Simulation summary

DFT (r2SCAN) predicts that tetragonal Mn₂Sn₂Y (space group I4/mmm, tetragonal) (on the lattice of YMn2Ge2) (remark: without LO-TO splitting) has a highest-frequency Γ mode without LO–TO splitting of 295 cm-1.

SevenNet-0 (machine-learned potential) gives rhombohedral Cl₆LuRb₃ (space group R3̄, rhombohedral) (remark: without LO-TO splitting) a highest-frequency Γ mode without LO–TO splitting of 260 cm-1.

DFT (PBEsol) gives hexagonal Cu₂LaNi₃ (space group P6/mmm, hexagonal) (remark: without LO-TO splitting) a highest-frequency Γ mode without LO–TO splitting of 301 cm-1.

DFT (r2SCAN) predicts that tetragonal F₄LuS₄Sc₃ (space group I4mm, tetragonal) (+0.75% biaxial strain in the (110) plane) (remark: without LO-TO splitting) has a highest-frequency Γ mode without LO–TO splitting of 427 cm-1.

Experiment gives Sr2Nb2O7 (Cmc21) a highest zone-centre phonon of 864.9 cm⁻¹ (300 K, Raman scattering). DFT (r2SCAN) gives monoclinic strontium pyroniobate (space group C2/m, monoclinic) (remark: without LO-TO splitting) a highest-frequency Γ mode without LO–TO splitting of 870 cm-1.

rVV10 gives TiPt2Se5Te (space group Cm) (at 3 GPa) (remark: without LO-TO splitting) a highest-frequency Γ mode without LO–TO splitting of 298 cm-1.

DFT (PBEsol) gives cubic AlCoMn₂ (space group F4̄3m, cubic) (-0.5% uniaxial strain along [001]) (remark: doubtful; without LO-TO splitting) a highest-frequency Γ mode without LO–TO splitting of 382 cm-1.

r²SCAN+D3(BJ)-ATM gives rhombohedral Al₄As₄SZn (space group R3m, rhombohedral) (remark: without LO-TO splitting) a highest-frequency Γ mode without LO–TO splitting of 457 cm-1.